Calculated properties

Formula  Symmetry  System  Method  low-frequency dielectric constant  experiment
ordered Hf0.5Zr0.5O2  P-4m2  -  PBEsol  55.3  Hf0.5Zr0.5O2 (ferroelectric orthorhombic, Pca21): static permittivity = 40 (film, 10 nm, C-V measurement)
WMoS4  P-6m2  at 1.5 GPa  PBE+D3(BJ)  12.7  -
wurtzite BN  -  +2.4% [1-100] uniaxial strain  PBE  7.0  unstrained BN (phase not stated): static permittivity = 7.1 (298 K, from infrared measurement)
RbMgScN2  P-4m2  -  PBE  12.5  -
ilmenite-type CaSnO3  -  -  PBEsol  10.8  CaSnO3 (Pnma): static permittivity = 14 (ceramic)
Li2ClBr  P3m1  +2% biaxial strain in the (0001) plane  PBEsol  5.0  -
ordered Cd0.25Zn0.75S  P3m1  -  PBE  9.6  -
Sc3GaAlN5  R3m  -  PBE  43.7  -